r²SCAN+U ΔSCF, scaled to measurement predicts that Lu$_{2}$SCl$_{4}$ [P$\bar{1}$] has an estimated lowest 4f→5d absorption energy of Ce³⁺ of 3.31 eV. r²SCAN+U ΔSCF, scaled to measurement predicts that Rb$_{5}$Gd$_{2}$Sc$_{3}$O$_{10}$ [Cmcm] has an estimated lowest 4f→5d absorption energy of Ce³⁺ of 1.97 eV. PBEsol ΔSCF, scaled to measurement gives BaSrLaAlO$_{5}$ [Pbcm] an estimated lowest 4f→5d absorption energy of Ce³⁺ of 2.88 eV. PBEsol ΔSCF, scaled to measurement gives CaLuHfO$_{3}$N [Pnma] an estimated lowest 4f→5d absorption energy of Ce³⁺ of 2.55 eV. r²SCAN+U ΔSCF, scaled to measurement predicts that Li4Ca3Ge2N6 [C2/m] has an estimated lowest 4f→5d absorption energy of Ce³⁺ of 1.88 eV.